DFT results

Calculations on As1 Cl6 Cu1 K2 in Fm-3m with rev-vdW-DF2 (remark: without LO-TO splitting) yield a top zone-centre optical mode of 283 cm⁻¹. With PET-MAD-S 1.6+D3(BJ) (machine-learned potential), we obtain for copper aluminum ditelluride in P3m1 (+1% biaxial strain parallel to (0001)) (remark: without LO-TO splitting) a top zone-centre optical mode of 376 cm⁻¹. Calculations on Cu2Al3 in P-3m1 with DFT-r2SCAN (remark: without LO-TO splitting) yield a top zone-centre optical mode of 360 cm⁻¹. With WC, we obtain for F2 Te1 V1 in P4/mmm (remark: not the ground state; without LO-TO splitting) a top zone-centre optical mode of 604 cm⁻¹. With DFT-PBE, we obtain for tetragonal BaTiO3 in P4mm (remark: without LO-TO splitting) a top zone-centre optical mode of 573 cm⁻¹. As measured, it has a highest zone-centre phonon of 515 cm⁻¹ (single crystal, Raman). Calculations on Al2 In1 O6 Sc1 in R3 with DFT-PBEsol (remark: without LO-TO splitting) yield a top zone-centre optical mode of 686 cm⁻¹. Calculations on Cu3Au-type MnPt₃ with DFT-PBEsol (remark: without LO-TO splitting) yield a top zone-centre optical mode of 210 cm⁻¹. With DFT (LDA), we obtain for Pt1 W2 in Fm-3m (lattice fixed to that of W₂Ni) (remark: without LO-TO splitting) a top zone-centre optical mode of 205 cm⁻¹. Calculations on Ge1 O4 Ti1 in F-43m with DFT-PBE (remark: without LO-TO splitting) yield a top zone-centre optical mode of 990 cm⁻¹. With DFT-PBEsol, we obtain for HfTiO4 in I-4m2 (remark: without LO-TO splitting) a top zone-centre optical mode of 681 cm⁻¹. With DFT-PBEsol, we obtain for ordered Sn₀.₂₅Si₀.₇₅C in P-43m (+0.5% uniaxial strain parallel to [111]) (remark: without LO-TO splitting) a top zone-centre optical mode of 779 cm⁻¹. With DFT-PBEsol, we obtain for gallium phosphide in Pa-3 (lattice fixed to that of GaAs) (remark: without LO-TO splitting) a top zone-centre optical mode of 319 cm⁻¹. In experiments on unstrained GaP (zinc blende, F-43m), the highest zone-centre phonon is 367 cm⁻¹ (Raman spectroscopy). With DFT-PBE, we obtain for 15R-SiC in R3m (remark: without LO-TO splitting) a top zone-centre optical mode of 911 cm⁻¹. Experiment gives it a highest zone-centre phonon of 965 cm⁻¹ (15R, Raman). Calculations on cubic PbZrO3 in Pm-3m with PET-OMAD-S (machine-learned potential) (remark: without LO-TO splitting) yield a top zone-centre optical mode of 535 cm⁻¹. With PET-OMat-S (machine-learned potential), we obtain for ordered Sn₀.₂Si₀.₃Ge₀.₅ in C2 (remark: without LO-TO splitting) a top zone-centre optical mode of 375 cm⁻¹. With DFT-PBE, we obtain for AgBiO2 in C2/c (remark: without LO-TO splitting) a top zone-centre optical mode of 373 cm⁻¹. With DFT-PBEsol, we obtain for ZrMoN2 in P-6m2 (+0.5% biaxial strain in the (0001) plane) (remark: without LO-TO splitting) a top zone-centre optical mode of 600 cm⁻¹. With MACE-MPA-0 (machine-learned potential), we obtain for TiSiGeNbO8 in I-4m2 (remark: without LO-TO splitting) a top zone-centre optical mode of 918 cm⁻¹. With GFN1-xTB (tight binding), we obtain for Al1 B3 N2 P2 in Amm2 (remark: doubtful: it relaxed to a cell whose proportions differ from the given one's by over 8%; without LO-TO splitting) a top zone-centre optical mode of 835 cm⁻¹. With GFN1-xTB (tight binding), we obtain for CoNiSi4 in P4/mmm (at 3 GPa) (remark: without LO-TO splitting) a top zone-centre optical mode of 372 cm⁻¹. Calculations on Al1 Fe1 La2 O6 in C2/m with MACE-MPA-0 (machine-learned potential) (remark: without LO-TO splitting) yield a top zone-centre optical mode of 587 cm⁻¹. With SevenNet-l3i5+D3(BJ) (machine-learned potential), we obtain for BaSrTi2O6 in Amm2 (+2.4% biaxial strain in the (001) plane, other dimensions held) (remark: without LO-TO splitting) a top zone-centre optical mode of 629 cm⁻¹. Calculations on Pt1 Si1 Ti1 in Pnma with r2SCAN+rVV10 (remark: without LO-TO splitting) yield a top zone-centre optical mode of 455 cm⁻¹. With PET-OMAD-S (machine-learned potential), we obtain for As1 In3 Sb2 in Imm2 (+2.25% biaxial strain parallel to (001)) (remark: without LO-TO splitting) a top zone-centre optical mode of 203 cm⁻¹. Calculations on B1 scandium nitride with DFT-r2SCAN (remark: without LO-TO splitting) yield a top zone-centre optical mode of 301 cm⁻¹. In experiments on ScN (Fm-3m), the highest zone-centre phonon is 340.7 cm⁻¹ (film, spectroscopic ellipsometry). With DFT-PBEsol, we obtain for silicon-II (+3% uniaxial strain parallel to [110]) (remark: without LO-TO splitting) a top zone-centre optical mode of 321 cm⁻¹. In the lab, unstrained Si (diamond, Fd-3m) shows a highest zone-centre phonon of 521 cm⁻¹ (Raman scattering). With DFT-PBE, we obtain for C3 Ge1 Pb4 in P-43m (remark: without LO-TO splitting) a top zone-centre optical mode of 435 cm⁻¹. With PET-OMat-S+D3(BJ) (machine-learned potential), we obtain for Li8 O6 Zr1 in R-3 (remark: without LO-TO splitting) a top zone-centre optical mode of 696 cm⁻¹. Calculations on cubic strontium zirconate in Pm-3m with DFT-PBE (remark: without LO-TO splitting) yield a top zone-centre optical mode of 539 cm⁻¹. Calculations on InS in C2/m (-1% biaxial strain in the (001) plane) with r2SCAN+rVV10 (remark: without LO-TO splitting) yield a top zone-centre optical mode of 306 cm⁻¹. In the lab, unstrained InS (Pnnm) shows a highest zone-centre phonon of 317.6 cm⁻¹ (single crystal, 300 K, Raman scattering). Calculations on a free-standing 2D crystal of titanium disulfide with PET-MAD-S 1.6 (machine-learned potential) (remark: without LO-TO splitting) yield a top zone-centre optical mode of 402 cm⁻¹. Calculations on Ge3Si in P-4m2 (-1% biaxial strain in the (100) plane) with Tersoff (force field) (remark: without LO-TO splitting) yield a top zone-centre optical mode of 444 cm⁻¹.